Compound  Symmetry  Case  Method  Remark  Result  experiment
Ti₅NbIr₆  #71  -  r2SCAN+rVV10  -  DOS near EF (about ±0.4 eV) 0.570 states/eV per atom  -
Ag₂CuAl₄  #160  under biaxial strain of -1% in the (0001) plane  MACE-MPA-0 (machine-learned potential)  -  volume per atom 15.7 Å³ per atom  -
CoPtGeSi  #26  shear strain of +5.4% between the [001] and [100] directions  LAK  -  DOS near EF (about ±0.2 eV) 0.182 states/eV per atom  -
PdZrF₆  #148  at a pressure of 1.5 GPa  LDA (VWN)  -  DOS near EF (about ±0.2 eV) 1.064 states/eV per atom  -
C₄₈H₂₀Cl₄  #2  at a pressure of 4 GPa  r2SCAN+D3(BJ)  doubtful: two programs disagree under rVV10  c lattice constant 14.38 Å  C48H20Cl4 (P-1): a = 4.074, b = 14.151, c = 14.771 Å (single crystal, 200 K, single-crystal X-ray diffraction, on the paper's own axes)
Hg₃PbS₂Se₂  #35  -  revM11  -  theoretical band gap 5.08 eV  -
CaTaNbCo3  I4/mmm  -  PET-OMat-S (machine-learned potential)  -  elastic stiffness coefficient c44 35.05 GPa; VRH Poisson's ratio 0.325; polycrystalline P-wave velocity 4.548 km s⁻¹; polycrystalline shear wave velocity 2.316 km s⁻¹; elastic-constant Debye temperature TD 304.9 K  -
LaGd₃Cd₁₂  #187  -  HSE  -  DOS near EF (about ±0.4 eV) 0.458 states/eV per atom; spin polarization ratio near the Fermi energy -6.99 %; max. atomic spin moment ms 7.252 μB  -
CrPt₄NiP  #123  -  r²SCAN  -  magnetization M 0.47 μB per atom  -
MgAl₂PbO₆  #146  -  GGA-PBEsol  -  B0 176 GPa  -
CdMnSe₂  #8  under biaxial strain of +1.6% in the (001) plane  mBJ  -  max. atomic spin moment ms 4.258 μB  -
ordered Cd₂PdGa₀.₅Al₀.₅  #187  (0001) biaxial strain, ε∥ = +2.4%, ε⊥ = 0  r2SCAN-L  doubtful  E_strain 13.17 meV/atom  -
LaOs2Cd2C  P4/mmm  -  PET-OMAD-S (machine-learned potential)  -  volume per atom 17.6 Å³ per atom  -
AgNi₃Cu₃Al  #160  -  MACE-MPA-0 (machine-learned potential)  -  ΔEf -0.04 eV atom⁻¹  -
LaCrH₆  #166  -  r²SCAN  -  magnetization M 0.00 μB per atom  -
ordered MnIr₂In₀.₅Al₀.₅  #123  -  rVV10  -  lowest optical phonon frequency at Γ (imaginary shown as negative) 83.26 cm⁻¹  -
CaK2Se2  P-3m1  -  PET-OMAD-S (machine-learned potential)  -  volume per atom 30.8 Å³ per atom  -
CaPdO3  P63mc  on the lattice of CaNiO3  HSE  doubtful  theoretical Eg^dir 3.397 eV; harmonic average of the effective mass of holes over crystal directions 3.647 m_0  -
Ti₂Nb₂Cu₃  #156  -  r²SCAN  -  crystallographic density Dx 7.596 g/cc; average nearest-neighbor distance ⟨dNN⟩ 2.536 Å; unit-cell parameter a 4.903 Å; c lattice constant 4.958 Å; average Nb-site bond length (first coordination sphere) 2.899 Å  -
C₆H₁₈AlCl₃N₂  #62  +2% [100] uniaxial strain  optB88-vdW  doubtful  harmonic average of the effective mass of holes over crystal directions 3.252 m_0  -
Nb₅P  #65  -  GGA-PBEsol  -  theoretical band gap 0.00 eV  -
LiRuNiGa  #216  -  r²SCAN  -  DOS near EF (about ±0.2 eV) 0.729 states/eV per atom; average electron speed at the Fermi level 4.303 10⁵ m/s; Hill-averaged shear modulus GH 68.10 GPa; polycrystalline Young's modulus (Hill) 178.9 GPa; elastic stiffness coefficient c11 218.9 GPa; elastic stiffness coefficient c12 130.8 GPa  -
K₂MoF₆  #164  -  BLYP  -  volume per atom 16.5 Å³ per atom  -
CoPt₄Fe₃  #139  -  SOGGA  not the ground state  theoretical band gap 0.00 eV  -